Calculations on the (0 1 0) face of potassium lead tin selenide K₂PbSn₂Se₄ in C2/m (film thickness 4.2 Å) with r²SCAN yield an IP of 4.9 eV.
Calculations on the (1 0 0) face of Ag5 Br2 F3 in C2/m (film thickness 20.6 Å) with HSE06 yield an IP of 6.3 eV.
Calculations on the (1 0 0) face of Ag1 As1 Li2 S4 in I4̄2m (film thickness 8.3 Å) with HSE06 yield an IP of 6.5 eV.
Calculations on the (0 0 1) face of scandium gallium oxide ScGaO₃ in C2/c (film thickness 7.9 Å) with HSE06 yield an IP of 7.3 eV.
Calculations on the (100) surface of K2CuNbSe4 in Fddd (5.7 Å film) with PBEsol yield an IP of 4.0 eV.
Calculations on the (1 0 0) face of Al2 As1 In1 P2 in I4̄m2 (film thickness 4.0 Å) with r²SCAN yield an IP of 5.8 eV.
With HISS, we obtain for the (1 0 1) face of Br2 Cl4 K2 Mn1 in I4/mmm (film thickness 5.7 Å) an IP of 7.7 eV.
With BLYP, we obtain for the (112̄0) face of Ca1 Cl6 Cs1 Sb1 in P312 (film thickness 10.5 Å) an IP of 6.6 eV.
Calculations on the (010) surface of BaCuSbSe3 in P21/m (4.1 Å film) with PBEsol yield an IP of 4.4 eV.
With PBEsol, we obtain for the (112̄0) face of Cd1 S2 Te1 Zn2 in P3m1 (film thickness 6.1 Å) an IP of 5.6 eV.
In experiments on ZrS2 (P-3m1), the ionisation energy is 6.9 eV (single crystal, (001) face, photoemission threshold). Calculations on the (0 0 1) face of zirconium sulfide ZrS₂ in Fd3̄m (film thickness 12.9 Å) with HISS yield an IP of 6.8 eV.
With r²SCAN+D3(BJ), we obtain for a sheet of Cl1 Sb1 Te1 in P3m1 (1 monolayer) (remark: doubtful) an IP of 6.9 eV.
With LDA, we obtain for a sheet of CaTlSCl in R3m (2 layers) (remark: doubtful) an IP of 7.1 eV.
Calculations on the (1 1 0) face of calcium cadmium arsenide Ca₂CdAs₂ in Cmc2₁ (film thickness 12.4 Å) with HSEsol yield an IP of 3.6 eV.
With HSE06, we obtain for the (0 0 1) face of strontium platinum hydride SrPtH₄ in Immm (film thickness 10.5 Å) an IP of 6.7 eV.
With HISS, we obtain for the (1 0 0) face of copper tin gallium oxide CuSn₂GaO₄ in C2/m (film thickness 16.9 Å) an IP of 5.2 eV.